## SrBaHf2O6 (P4/mmm)
PBE0@PBE results
computed Eg (direct): 6.410 eV

## B4 MgSe
HSE06@PBE results
computed Eg (direct): 3.560 eV
lab value: MgSe (zinc blende, F-43m): band gap 4.05 eV (300 K)

## cubic CS2 (Pa-3)
DFT (LDA) results
computed Eg (direct): 2.857 eV

## trigonal Cd3PbSeTe3 (P3m1), same cell size and shape as Cd3HgSeTe3
GW (G₀W₀@HSE06) results
computed Eg (direct): 1.841 eV

## triclinic C10H7As3 (P-1)
HSE06+D3 results
computed Eg (direct): 2.266 eV

## triclinic ordered Hf0.25Zr0.75O2 (P1), +1.5% (001) biaxial strain
HSE06@PBE results
computed Eg (direct): 6.021 eV

## triclinic C8H10INO (P-1)
mTASK results
computed Eg (direct): 2.933 eV

## beta-InSe (P63/mmc), +1.12% shear strain between [11-20] and [1-100]
DFT (LDA) results
computed Eg (direct): 0.244 eV
lab value: unstrained InSe (P63/mmc): band gap 1.27 eV (300 K, optical absorption)

## tetragonal Li4Sr4Bi3Sb (I4mm), uniaxial strain ε = +1.5% along [100]
GW (G₀W₀@r2SCAN) results
computed Eg (direct): 1.492 eV

## triclinic C34H20F4O2 (P-1), at a pressure of 4.5 GPa
HSE06+D3(BJ) results
computed Eg (direct): 1.535 eV

## monoclinic C6H4BrNO (P2_1), at a pressure of 8 GPa
B3LYP results
computed Eg (direct): 2.635 eV

## triclinic C10H18Br2N4S2Sn (P-1), at a pressure of 1.5 GPa
DFT (LDA) results
computed Eg (direct): 3.362 eV

## C8H12 (C2/c), at 6 GPa
HSE06+D3(BJ) results
computed Eg (direct): 7.347 eV
harmonic mean of the directional hole effective masses: 4.168 m0

## Li2CaPbCl6 (R3)
WC results
computed Eg (direct): 4.137 eV

## orthorhombic Ti2Pd2InSb (Ama2), at a pressure of 2.5 GPa
r2SCAN0 results
computed Eg (direct): 1.500 eV

## tetragonal ordered In0.5Ga0.5P0.5Sb0.5 (P-4m2)
mBEEF results
remark: doubtful: the gap is so narrow that the bands may be crossed or inverted
computed Eg (direct): 0.059 eV